Computed values

| Compound | Symmetry | System | Functional | Mean atomic volume [Å3/atom] | experiment |
|---|---|---|---|---|---|
| body-centered cubic Na | - | - | LDA | 33.3 | volume 39.49 Å³/atom (293 K, diffraction) |
| Nb2TiVO8 | Pmmm | -1.5% biaxial strain in the (001) plane | MACE-MPA-0 (machine-learned potential) | 11.3 | - |
| orthorhombic Sc₂PCl | Fmmm, no. 69 | under 9 GPa pressure | PBEsol | 17.1 | - |
| tetragonal Cd₂PtZn | P4/mmm, no. 123 | biaxially strained by -3.6% in the (001) plane | MACE-MPA-0 (machine-learned potential) | 17.7 | - |
| monoclinic Ti₃Cr₂N₅ | C2/m, no. 12 | biaxially strained by +1.6% in the (010) plane | PBEsol | 9.2 | - |
| Zr4Al3C6 | P63/mmc | at 5 GPa | PBEsol | 11.9 | - |
| cubic CuAl₂Se₄ | Fd-3m, no. 227 | - | PBEsol | 20.2 | - |
| zinc-blende GaN | F-43m, no. 216 | biaxially strained by +1% in the (110) plane | rev-vdW-DF2 | 12.0 | unstrained GaN (P63mc): volume 11.52 Å³/atom (diffraction) |
| SiAsCl | Ima2 | at 1.5 GPa | PBE+D3(BJ) | 24.1 | - |
| PbHfSi3O9 | P-6c2 | - | BLYP | 14.4 | - |
| monoclinic CaFeSi₂O₆ | C2/c, no. 15 | - | r²SCAN | 11.2 | volume 11.25 Å³/atom (diffraction) |
| orthorhombic YIn₃N₄ | Cmmm, no. 65 | biaxially strained by +0.75% in the (100) plane | PBE | 13.6 | - |
| tetragonal InAlNSb | P-4m2, no. 115 | - | TPSS | 20.7 | - |
| tetragonal LiMnAs | P4/nmm, no. 129 | - | rSCAN | 18.1 | volume 18.72 Å³/atom (diffraction) |
| MgZn2O3 | C2221 | - | PBE | 12.3 | - |
| monoclinic GeSi₃ | Pm, no. 6 | - | rev-vdW-DF2 | 21.1 | - |